DFT results

Q: What does optPBE-vdW give for W3Ge5As in C2, #5?
A: The density of states within about 0.2 eV of the Fermi energy is 0.365 states/eV per atom.

Task: estimate the DFT (LDA) result for K2HfRuO6 in Fm-3m.
Answer: total magnetic moment per atom 0.0 μ_B/atom

Q: What does WC give for Lu2Ni2GeSi in P-6m2?
A: The density of states within about 0.2 eV of the Fermi energy is 0.544 states/eV per atom.

Task: estimate the PET-OMat-S (machine-learned potential) result for CaPb2SnTe4 in P2/m, #10 (remark: without LO-TO splitting).
Answer: ω_max(Γ) 157 1/cm

Q: What does DFT-r2SCAN give for Ca4AgZn in P4/mmm, #123?
A: The mean atomic volume is 31 Å^3/atom.

Task: estimate the GFN1-xTB (tight binding) result for Al4NP3 in Amm2, #38.
Answer: Hill shear modulus 34.59 GPa, isotropic Young's modulus in the Voigt–Reuss–Hill (VRH) scheme 89.45 GPa, Poisson's ratio (Voigt–Reuss–Hill average) 0.293, empirically predicted hardness H_V 5.223 GPa, isotropic aggregate V_P 7.161 km/s and polycrystalline transverse sound velocity 3.875 km/s

Task: estimate the GFN1-xTB (tight binding) result for TaPt8 in I4/mmm, #139 (remark: without LO-TO splitting).
Answer: ω_max(Γ) 155 1/cm

Task: estimate the DFT-HSE06 result for AuCoS2 in R-3m, #166.
Answer: E_form -0.5 eV per atom

Task: estimate the DFT-PBEsol result for SrAgZn2Sn in Imm2, #44.
Answer: wavenumber of the lowest-lying optical phonon at the Brillouin zone centre (negative if imaginary) 65.30 1/cm, electron-phonon interaction constant lambda 0.549 and electron mean free path (EMFP) at room temperature 6.310 nm

Task: estimate the MACE-MPA-0 (machine-learned potential) result for Ti4ZnInO2 in P-6m2.
Answer: E_form -1.4 eV per atom

Q: What does SCAN give for InAl2NAs2 in P3m1 (remark: doubtful: it includes the strain energy of another functional's geometry)?
A: The E_form is -0.4 eV per atom.

Q: What does N12 give for vacancy-ordered double perovskite Cs2ZrBr6 in Fm-3m, #225?
A: The calculated minimum direct band gap is 2.898 eV.
Measurements on Cs2ZrBr6 (Fm-3m) find an optical gap of 3.76 eV (nanostructure, UV-visible absorption onset).

Q: What does DFT-r2SCAN give for Na4AuIBrCl in P2/m, #10 (ε_[001] = +1.6%, uniaxial)?
A: The mean atomic volume is 27 Å^3/atom.

Task: estimate the DFT-HSE06 result for Ca3AlN3 in P4/mmm, #123 (ε_[001] = +2%, uniaxial).
Answer: density of states within about 0.2 eV of the Fermi energy 0.132 states/eV per atom, elastic strain energy 2.448 meV/atom and axial stress under uniaxial loading (tensile positive) 2.371 GPa

Task: estimate the r²SCAN+rVV10 result for TaReS2Se2 in P3m1, #156.
Answer: E_form -0.7 eV per atom

Task: estimate the DFT-HSE06 result for Mg3Zn4S5Se2 in R3m, #160 (strained +2.4% in shear between [0001] and [11-20]).
Answer: calculated E_g 2.9 eV